Computed values

- Mg₈HfZr₃Pb₄ (I4/mmm, tetragonal): r2SCAN volume per atom 21.9 Å³/atom
- HgCu₂SbS₄ (Fmm2, orthorhombic): PET-OMat-S (machine-learned potential) volume per atom 22.5 Å³/atom
- KLiAgVO4 (I-4): PBEsol volume per atom 13.4 Å³/atom
- Al₄NPAs₂ (I4̄2m, tetragonal): AM05 volume per atom 18.5 Å³/atom
- C14N2H6SeS (P1): PET-OMat-S+D3(BJ) (machine-learned potential) volume per atom 11.1 Å³/atom
- Li₃AgO₄ (Pmmm, orthorhombic): OFR2 volume per atom 12.2 Å³/atom
- Ba₂In₂O₅ (C2/m, monoclinic): HSE06 volume per atom 17.2 Å³/atom; vs observed: Ba2In2O5 (Ima2): volume 16.97 Å³/atom (diffraction)
- SrCa₃MgIn₃ (R3m, rhombohedral): PBEsol volume per atom 28.9 Å³/atom
- RhPt₃Sb₈ (R3̄, rhombohedral): PBEsol volume per atom 22.3 Å³/atom
- CsRbMg₄Hg₄As₆ (Fmmm, orthorhombic): HSE06 volume per atom 27.2 Å³/atom
- Zn₂AlInN₂O₂ (Pc, monoclinic): MACE-MPA-0 (machine-learned potential) volume per atom 12.8 Å³/atom
- La₂GaAl₅ (Amm2, orthorhombic): PBEsol volume per atom 21.5 Å³/atom
- V₃CoNi₂Si₃ (P3m1, trigonal): PBEsol volume per atom 13.3 Å³/atom
- AuAl (Pnma, orthorhombic): r2SCAN volume per atom 17.2 Å³/atom
- W4Se7S (Cm): rev-vdW-DF2 volume per atom 20.3 Å³/atom
- La4Zn4AlIn3 (Pm): PBEsol volume per atom 23.8 Å³/atom